{"compound": "Sc3Y2Ga2N7", "space_group": "R3m", "method": "MACE-MPA-0 (machine-learned potential)", "remark": "without LO-TO splitting", "highest-frequency Γ mode without LO–TO splitting [cm⁻¹]": 602}
{"compound": "C6H6Se6", "space_group": "P21/c", "method": "r2SCAN+D3(BJ)", "remark": "doubtful", "CBM effective mass [m0]": 1.96}
{"compound": "hexagonal Bi₂Ge₃O₉", "space_group": "P6₃/m", "system": "+1.5% biaxial strain in the (0001) plane, other dimensions held", "method": "PET-OMat-S+D3(BJ) (machine-learned potential)", "total energy per atom referenced to zero strain [meV per atom]": 2.577, "average in-plane stress (tensile positive) [GPa]": 1.738}
{"compound": "BaPbCu2Se2F2", "space_group": "P4mm", "method": "HSE06 hybrid DFT", "strong-absorption onset (α = 10 μm⁻¹) [eV]": 2.372, "spectral reflectance at 589 nm [%]": 29.21, "refractive index at 589 nm": 3.352, "extinction coefficient at 589 nm": 0.038, "refractive index at 193 nm": 2.330, "extinction coefficient at 193 nm": 1.937}
{"compound": "orthorhombic Hf₃Ga₅ intermetallic", "space_group": "Pmmm", "method": "HSE06 hybrid DFT", "remark": "doubtful: it includes the strain energy of another functional's geometry", "heat of formation [eV/atom]": -0.49}
{"compound": "Np", "space_group": "P4/nmm", "system": "+2.4% biaxial strain in the (001) plane", "method": "r2SCAN meta-GGA", "density of states within about 0.2 eV of the Fermi energy [states/eV per atom]": 2.267, "average v_F [10⁵ m/s]": 1.988, "total energy per atom referenced to zero strain [meV per atom]": 33.85, "average in-plane stress (tensile positive) [GPa]": 11.14}
{"compound": "cubic nickel lutetium sulfide (NiLu₂S₄)", "space_group": "Fd3̄m", "method": "PET-OMat-S (machine-learned potential)", "remark": "not the ground state", "lowest optical-branch frequency at the BZ center (negative for an imaginary mode) [cm⁻¹]": 44.15}
{"compound": "rhombohedral Hf₂V₃Rh intermetallic", "space_group": "R3̄m", "method": "PET-OMAD-S (machine-learned potential)", "remark": "without LO-TO splitting", "highest-frequency Γ mode without LO–TO splitting [cm⁻¹]": 331}
{"compound": "orthorhombic PtCo₃ intermetallic", "space_group": "Imm2", "method": "HSE06 hybrid DFT", "remark": "doubtful: it includes the strain energy of another functional's geometry", "heat of formation [eV/atom]": -0.16}
{"compound": "orthorhombic LaSeBr", "space_group": "Pnma", "system": "on the lattice of LaSeCl", "method": "HSE06 hybrid DFT", "mean distance to the closest neighbouring atom [Å]": 2.945, "mean bond length between the Br site and its 12 nearest neighbours [Å]": 3.305}
{"compound": "rhombohedral CoGeO₃", "space_group": "R32", "system": "no spin", "measured": "CoGeO3 (C2/c): volume 11.11 Å³/atom (diffraction)", "method": "DFT (PBEsol)", "volume per atom [Å³ per atom]": 9.4}
{"compound": "Pd3Ni3Cd2", "space_group": "Pmmm", "method": "DFT (PBEsol)", "density of states within about 0.2 eV of the Fermi energy [states/eV per atom]": 1.029, "spin polarization P close to the Fermi level [%]": -48.10, "G_Hill [GPa]": 52.70, "VRH-averaged elastic modulus E [GPa]": 143.1, "largest local magnetic moment (spin contribution) [Bohr magnetons]": 0.526, "Voigt-Reuss-Hill Poisson ratio ν_VRH": 0.358}
{"compound": "Nb3GaN", "space_group": "Cmcm", "method": "optB88-vdW", "density of states within about 0.2 eV of the Fermi energy [states/eV per atom]": 0.486}
{"compound": "In3BP4", "space_group": "R-3m", "system": "at 6 GPa", "method": "SOGGA", "density of states within about 0.2 eV of the Fermi energy [states/eV per atom]": 0.325}
{"compound": "monoclinic TiWAl₆ intermetallic", "space_group": "C2/m", "method": "PET-OMat-S (machine-learned potential)", "incompressibility [GPa]": 123}
{"compound": "tetragonal gold gallium phosphide (Au₅GaP)", "space_group": "P4/mmm", "method": "r2SCAN+rVV10", "density of states within about 0.2 eV of the Fermi energy [states/eV per atom]": 0.323}
{"compound": "HfIr3", "space_group": "Pm-3m", "method": "rSCAN", "calculated E_gap [eV]": 0.00}
{"compound": "tetragonal iron indium silicide (Fe₂InSi)", "space_group": "P4/mmm", "system": "spins alternating (110) planes", "method": "HISS", "remark": "doubtful: it includes the strain energy of another functional's geometry", "E − E_FM (reference started ferromagnetic) [meV per Fe atom]": 31.65}
{"compound": "monoclinic As₄Te₅", "space_group": "P2₁/m", "method": "GW (G0W0@r2SCAN)", "calculated min. direct gap [eV]": 1.613}
{"compound": "cubic MgZrPdCd intermetallic", "space_group": "F4̄3m", "method": "WC", "heat of formation [eV/atom]": -0.42}
{"compound": "monoclinic MnFePd₃Ni₃ intermetallic", "space_group": "C2/m", "method": "HSE06 hybrid DFT", "remark": "doubtful: the cell isn't fully relaxed", "calculated E_gap [eV]": 0.00}
{"compound": "triclinic C₈H₆O₄S₂W", "space_group": "P1̄", "system": "at 3 GPa", "measured": "C8H6O4S2W (P-1) at ambient pressure: volume 13.60 Å³/atom (100 K, diffraction)", "method": "r2SCAN+D3(BJ)", "remark": "doubtful: the cell isn't fully relaxed", "volume per atom [Å³ per atom]": 11.1}
{"compound": "D03 Fe₃Si", "system": "-4.5% uniaxial strain along [111], other dimensions held", "measured": "unstrained Fe3Si (Fm-3m): band gap 0 eV (metallic, no gap)", "method": "r2SCAN meta-GGA", "calculated E_gap [eV]": 0.00}
{"compound": "cubic vanadium platinum nitride (V₃PtN)", "space_group": "Pm3̄m", "method": "DFT-LDA", "volume per atom [Å³ per atom]": 11.6}
{"compound": "orthorhombic cadmium zirconium fluoride (CdZrF₆)", "space_group": "Cmme", "method": "r2SCAN meta-GGA", "spectral reflectance at 589 nm [%]": 5.572, "refractive index at 589 nm": 1.618, "extinction coefficient at 589 nm": 0.000, "refractive index at 193 nm": 1.973}
{"compound": "tetragonal ordered W₀.₇₅Mo₀.₂₅O₃", "space_group": "I4mm", "system": "-2.4% uniaxial strain along [100]", "method": "evGW0@r2SCAN", "strong-absorption onset (α = 10 μm⁻¹) [eV]": 2.546, "spectral reflectance at 589 nm [%]": 21.05, "refractive index at 589 nm": 2.695, "refractive index at 193 nm": 1.411, "extinction coefficient at 193 nm": 1.574}
{"compound": "marcasite-type RhN₂", "system": "-0.8% uniaxial strain along [010]", "method": "r2SCAN meta-GGA", "volume per atom [Å³ per atom]": 9.1}
{"compound": "monoclinic lithium manganese zirconium selenide (Li₂MnZrSe₄)", "space_group": "P2/m", "system": "no spin", "method": "SOGGA", "density of states within about 0.4 eV of the Fermi energy [states/eV per atom]": 0.785}
{"compound": "tetragonal Cu₂NiSn intermetallic", "space_group": "P4/mmm", "method": "DFT (PBEsol)", "lowest optical-branch frequency at the BZ center (negative for an imaginary mode) [cm⁻¹]": 123.4}
{"compound": "trigonal AgAu₂CoIn₂ intermetallic", "space_group": "P3m1", "method": "r2SCAN meta-GGA", "volume per atom [Å³ per atom]": 17.4}
{"compound": "BiAsS3", "space_group": "R3m", "method": "RPA@r2SCAN", "heat of formation [eV/atom]": -0.25}
{"compound": "LaCoIn6", "space_group": "P4/mmm", "method": "DFT-LDA", "density of states within about 0.2 eV of the Fermi energy [states/eV per atom]": 0.454}